Task: estimate the PBEsol result for cubic H₆Na₂Pd (space group Fm3̄m) (uniaxial strain ∥ [001]: +3%, transverse dimensions constant).
Answer: total energy per atom referenced to zero strain 1.205 meV atom⁻¹ and σ_uniaxial (tensile > 0) 1.214 GPa

Task: estimate the PBEsol result for hcp ruthenium metal (under uniaxial strain of -1% in the [11̄00] direction).
Answer: V/N 13.2 Å3/atom
In the lab, unstrained Ru (P63/mmc) shows a volume of 13.57 Å³/atom (diffraction).

Q: What does HSE06 give for orthorhombic AlMo₄Pt₃ (space group Amm2)?
A: The formation energy is -0.33 eV per atom.

Task: estimate the PBEsol result for cubic AuIn (space group Pm3̄m) (remark: without LO-TO splitting).
Answer: highest-frequency Γ mode without LO–TO splitting 86 cm⁻¹